{"compound": "NbSbO4", "space_group": "Pnna, #52", "method": "r²SCAN", "electronic part of the relative permittivity (εel)": 5.52, "wavenumber of the softest optical phonon [cm^-1]": -39, "ω_max(Γ) with LO–TO splitting [cm^-1]": 917, "refractive index for light polarised along the slowest principal axis": 2.38, "largest principal value of Z*(Nb) [e]": 8.33}
{"compound": "matlockite-type PbBrF", "method": "r²SCAN", "electronic part of the relative permittivity (εel)": 4.92}
{"compound": "NbOCl3", "space_group": "P-421m, #113", "method": "r²SCAN", "electronic part of the relative permittivity (εel)": 3.85}
{"compound": "ScCl3", "space_group": "Immm, #71", "method": "r²SCAN", "electronic part of the relative permittivity (εel)": 3.38, "wavenumber of the softest optical phonon [cm^-1]": 106, "ω_max(Γ) with LO–TO splitting [cm^-1]": 398, "refractive index for light polarised along the slowest principal axis": 1.91, "largest principal value of Z*(Sc) [e]": 4.62}
{"compound": "NbNaO3", "space_group": "R3m, #160", "method": "r²SCAN", "electronic part of the relative permittivity (εel)": 4.79}
{"compound": "parascandolaite (MgKF3)", "observed": "electronic permittivity = 1.85 (single crystal, infrared reflectivity at room temperature)", "method": "r²SCAN", "electronic part of the relative permittivity (εel)": 2.03, "lowest optical phonon frequency ω_opt(Γ) [cm^-1]": 159, "ω_max(Γ) with LO–TO splitting [cm^-1]": 567}
{"compound": "AlHgS2", "space_group": "Pbam, #55", "method": "r²SCAN", "electronic part of the relative permittivity (εel)": 6.15}
{"compound": "Sm2Hf2O7", "space_group": "Fd-3m", "method": "r²SCAN", "electronic part of the relative permittivity (εel)": 4.27, "lowest optical phonon frequency ω_opt(Γ) [cm^-1]": 39, "ω_max(Γ) with LO–TO splitting [cm^-1]": 784, "mean infrared-active phonon frequency [cm^-1]": 131}
{"compound": "SiTeO4", "space_group": "Pnma", "method": "HSE06", "electronic part of the relative permittivity (εel)": 2.97, "lowest optical phonon frequency ω_opt(Γ) [cm^-1]": 47, "ω_max(Γ) with LO–TO splitting [cm^-1]": 1101}
{"compound": "RbTaWO6", "space_group": "Imma", "method": "r²SCAN", "electronic part of the relative permittivity (εel)": 4.68}
{"compound": "La(CN2)Cl", "space_group": "P21/m", "method": "r²SCAN", "electronic part of the relative permittivity (εel)": 4.41, "lowest optical phonon frequency ω_opt(Γ) [cm^-1]": 75, "ω_max(Γ) with LO–TO splitting [cm^-1]": 2179}
{"compound": "calcite-type GaBO3", "space_group": "R-3c, #167", "method": "HSE06", "electronic part of the relative permittivity (εel)": 3.35, "lowest optical phonon frequency ω_opt(Γ) [cm^-1]": 220, "ω_max(Γ) with LO–TO splitting [cm^-1]": 1444}
{"compound": "HfNCl", "space_group": "Pmmn, #59", "method": "r²SCAN", "electronic part of the relative permittivity (εel)": 4.66}
{"compound": "Os2Ge3", "space_group": "Pbcn, #60", "method": "r²SCAN", "electronic part of the relative permittivity (εel)": 20.80}
{"compound": "BeB2Te4", "space_group": "I-4", "method": "r²SCAN", "electronic part of the relative permittivity (εel)": 9.54}
{"compound": "Sr3As11P3", "space_group": "P1, #1", "method": "r²SCAN", "electronic part of the relative permittivity (εel)": 9.02}